{"compound": "Sc2InN3 (scandium indium nitride)", "space_group": "#139", "system": "ε_biax = +1.5% in the (001) plane", "method": "r²SCAN+rVV10", "mean atomic volume [Å^3/atom]": 12.1}
{"compound": "Mo2AsP", "space_group": "P-6m2", "method": "GGA-PBEsol", "mean atomic volume [Å^3/atom]": 14.9}
{"compound": "cubic TaC", "system": "under an applied pressure of 5 GPa", "experiment": "TaC (Fm-3m) at ambient pressure: volume = 11.04 Å³/atom (diffraction)", "method": "LDA", "mean atomic volume [Å^3/atom]": 10.7}
{"compound": "δ-TiH2", "space_group": "Fm-3m", "experiment": "volume = 7.25 Å³/atom (diffraction)", "method": "r²SCAN", "mean atomic volume [Å^3/atom]": 7.1}
{"compound": "cubic BAs", "system": "under uniaxial strain of +3.6% in the [111] direction", "experiment": "unstrained BAs (F-43m): volume = 13.63 Å³/atom (diffraction)", "method": "LDA", "mean atomic volume [Å^3/atom]": 13.8}
{"compound": "Mo-Ag compound MoAg", "space_group": "#51", "method": "PW91", "mean atomic volume [Å^3/atom]": 16.6}
{"compound": "hcp Sc", "space_group": "P63/mmc", "experiment": "volume = 24.81 Å³/atom (diffraction)", "method": "PET-MAD-S 1.6 (machine-learned potential)", "mean atomic volume [Å^3/atom]": 25.2}
{"compound": "rock-salt SrTe", "method": "WC", "mean atomic volume [Å^3/atom]": 35.9}
{"compound": "MgO (magnesium oxide)", "space_group": "#225", "experiment": "volume = 9.34 Å³/atom (296 K, diffraction)", "method": "PET-OMAD-S (machine-learned potential)", "mean atomic volume [Å^3/atom]": 9.4}
{"compound": "ordered GaP0.5Sb0.5", "space_group": "#122", "method": "PET-OMAD-S (machine-learned potential)", "mean atomic volume [Å^3/atom]": 23.8}
{"compound": "rock-salt CaS", "experiment": "volume = 23.03 Å³/atom (diffraction)", "method": "GGA-PBE", "mean atomic volume [Å^3/atom]": 23.3}
{"compound": "alpha-MoB2", "space_group": "P6/mmm", "system": "at 8 GPa", "experiment": "MoB2 (P6/mmm) at ambient pressure: volume = 8.36 Å³/atom (diffraction)", "method": "PET-MAD-S 1.6 (machine-learned potential)", "mean atomic volume [Å^3/atom]": 8.5}
{"compound": "hieratite (K2SiF6)", "experiment": "volume = 14.47 Å³/atom (diffraction)", "method": "GGA-PBEsol", "mean atomic volume [Å^3/atom]": 14.6}
{"compound": "InAl2As2Sb", "space_group": "#119", "method": "GGA-PBEsol", "mean atomic volume [Å^3/atom]": 26.7}
{"compound": "NbP (niobium phosphide)", "space_group": "#109", "system": "under an applied pressure of 3 GPa", "method": "r²SCAN", "mean atomic volume [Å^3/atom]": 15.7}
{"compound": "Zr2VB6 (zirconium vanadium boride)", "space_group": "#166", "method": "GGA-PBEsol", "mean atomic volume [Å^3/atom]": 9.4}
{"compound": "La-In compound LaIn3", "space_group": "#221", "method": "PET-OMAD-S (machine-learned potential)", "mean atomic volume [Å^3/atom]": 26.0}
{"compound": "TlSe-type TlInS2", "experiment": "TlInS2 (P63/mmc): volume = 23.43 Å³/atom (diffraction)", "method": "GGA-PBEsol", "mean atomic volume [Å^3/atom]": 24.8}
{"compound": "ordered Mg0.5Cd0.5Ag", "space_group": "#225", "experiment": "volume = 18.29 Å³/atom (diffraction)", "method": "GGA-PBEsol", "mean atomic volume [Å^3/atom]": 17.8}
{"compound": "B1 PbTe", "system": "under an applied pressure of 2 GPa", "experiment": "PbTe (Fm-3m) at ambient pressure: volume = 33.73 Å³/atom (diffraction)", "method": "GFN1-xTB (tight binding)", "mean atomic volume [Å^3/atom]": 29.6}
{"compound": "BaAlSiH", "space_group": "#8", "method": "LDA", "mean atomic volume [Å^3/atom]": 19.8}
{"compound": "rock-salt NaF", "space_group": "Fm-3m", "system": "at 4.5 GPa", "experiment": "NaF (Fm-3m) at ambient pressure: volume = 12.49 Å³/atom (341 K, diffraction)", "method": "revPBE", "mean atomic volume [Å^3/atom]": 12.5}
{"compound": "ScAl3N4", "space_group": "Pm-3m", "method": "GGA-PBEsol", "mean atomic volume [Å^3/atom]": 9.2}
{"compound": "rock-salt SrS", "experiment": "volume = 27.14 Å³/atom (diffraction)", "method": "r²SCAN", "mean atomic volume [Å^3/atom]": 27.7}
{"compound": "antifluorite Be2C", "experiment": "volume = 6.77 Å³/atom (diffraction)", "method": "GGA-PBEsol", "mean atomic volume [Å^3/atom]": 6.7}
{"compound": "CsCl-type MgPd", "experiment": "volume = 15.78 Å³/atom (diffraction)", "method": "MS2", "mean atomic volume [Å^3/atom]": 15.6}
{"compound": "TiMoN (titanium molybdenum nitride)", "space_group": "#156", "method": "r²SCAN", "mean atomic volume [Å^3/atom]": 12.1}
{"compound": "rock-salt KBr", "experiment": "volume = 35.69 Å³/atom (diffraction)", "method": "r²SCAN", "mean atomic volume [Å^3/atom]": 36.1}
{"compound": "wurtzite CdS", "space_group": "#186", "experiment": "volume = 25.12 Å³/atom (diffraction)", "method": "GGA-PBEsol", "mean atomic volume [Å^3/atom]": 24.8}
{"compound": "WSeTe", "space_group": "#160", "method": "LDA", "mean atomic volume [Å^3/atom]": 21.7}
{"compound": "B2 PdCu", "system": "ε_biax = +1.5% in the (110) plane", "experiment": "unstrained PdCu (Pm-3m): volume = 13.34 Å³/atom (diffraction)", "method": "MEAM (force field)", "mean atomic volume [Å^3/atom]": 12.9}
{"compound": "ZnO (zinc oxide)", "space_group": "#216", "experiment": "ZnO (P63mc): volume = 11.90 Å³/atom (298 K, diffraction)", "method": "RPBE", "mean atomic volume [Å^3/atom]": 12.8}